First-principles data

formula	symmetry	experiment	method	result
Ta2NiS5	Cmcm	a = 3.415, b = 12.146, c = 15.097 Å (orthorhombic, earlier experimental structure determination, on the paper's own axes)	rVV10	unit-cell edge length a 3.456 Å; unit-cell edge length b 12.169 Å; lattice constant c 15.313 Å
Be3Mn4Si3O12S	P-43n	-	PBE0	calculated direct band gap 5.51 eV